First-principles data

* triclinic C8H11N3O4Zn in #2: r²SCAN+rVV10 energy separation between the two highest valence bands 0.05 eV
* orthorhombic MnB4 in #71: r²SCAN (remark: metallic, and in good metals electrons carry most of the heat) bulk-to-shear modulus ratio 1.11, longitudinal wave velocity 11.8 km/s, transverse sound velocity 7.58 km/s, average sound velocity 8.33 km/s, ΘD 1280 K, minimum lattice thermal conductivity 4.0 W/m-K; vs measured: MnB4 (monoclinic, P21/c): Debye temperature = 1095 K (calorimetric, thermal-relaxation calorimetry)
* orthorhombic Ca2Pd2Ga in #71: r²SCAN shortest Pd–Ga bond length 2.54 Å, shortest Ca–Pd bond length 3.08 Å
* orthorhombic Ca2MgMoN4 in #31: r²SCAN mean atomic volume 15.3 Å3/atom
* rhombohedral NpHTeI in #160: r²SCAN+rVV10 intraband plasma frequency 1.63 eV, vF,rms 2.54 ×10⁵ m/s, electrical resistivity times electron MFP 49.3 ×10⁻¹⁶ Ω m², ħω_p,min 0.81 eV, largest principal plasma frequency 1.91 eV, electrical resistivity times electron mean free path (ρ·λ) for transport along the best axis 36.8 ×10⁻¹⁶ Ω m²
* orthorhombic LaBO3 in #63: r²SCAN mean atomic volume 12.6 Å3/atom; vs measured: LaBO3 (Pnma): volume = 12.52 Å³/atom (diffraction)
* β-ZnP2 in #14: r²SCAN effective electron mass at 2° to the c direction 0.17 m_e, me* (2° from a*) 1.0 m_e, electron mass parallel to the b-axis 1.2 m_e
* Ca2ZrPt7P3 in I-4m2: r²SCAN absorption cross section per unit volume of a small sphere in water from 400 to 700 nm 15 μm²/μm³, absorption cross section per unit volume of a small sphere in water from 700 to 1350 nm 4.4 μm²/μm³
* monoclinic Rb2Ca2US6 in #12: r²SCAN+rVV10 barycentre of the filled part of the S 3p band referenced to the valence band edge Ev -1.29 eV
* orthorhombic Ca3Mg3Zn8 in #71: r²SCAN average Bader charge of Ca 1.36 e, average Bader charge of Mg 1.06 e, average Bader charge of Zn -0.91 e
* tetragonal CsTl2FeCl5 in #140: r²SCAN+U+rVV10 me* in the ab plane 10 m_e, electron m* (∥ c) 6.6 m_e
* Ra(OH)2·H2O in Pmc21: r²SCAN+rVV10 number of electrons in occupied 2p states per O atom 5.2, barycentre of the filled part of the O 2p band referenced to the valence band edge Ev -2.38 eV, number of electrons in occupied 1s states per H atom 0.3, barycentre of the filled part of the H 1s band referenced to the valence band edge Ev -5.78 eV
* orthorhombic Ba3Al2Si2 in #71: r²SCAN shortest Al–Si bond length 2.55 Å, shortest Ba–Al bond length 3.51 Å
* monoclinic CuAg8Ga2 in #12: r²SCAN intraband plasma frequency 6.98 eV, vF,rms 10.9 ×10⁵ m/s, electrical resistivity times electron MFP 11.4 ×10⁻¹⁶ Ω m², ħω_p,min 6.66 eV, largest principal plasma frequency 7.14 eV, electrical resistivity times electron mean free path (ρ·λ) for transport along the best axis 11.0 ×10⁻¹⁶ Ω m²
* Nb6WAl in Amm2: r²SCAN imaginary part of the dielectric constant due to interband transitions at 0.5 eV 109, imaginary part of the dielectric constant due to interband transitions at 0.75 eV 72, imaginary part of the dielectric constant due to interband transitions at 1 eV 62, imaginary part of the dielectric constant due to interband transitions at 1.25 eV 53, imaginary part of the dielectric constant due to interband transitions at 1.5 eV 46, imaginary part of the dielectric constant due to interband transitions at 2 eV 28
* Cs2PdCl4 in P4/mmm: r²SCAN+rVV10 shifted to the HSE06 gap ordinary refractive index at 589 nm 1.77, refractive index along the c axis at 589 nm 1.60; vs measured: Cs2PdCl4 (phase not stated): refractive index = 1.72 (at 589 nm, in the basal plane), refractive index = 1.56 (at 589 nm, along c)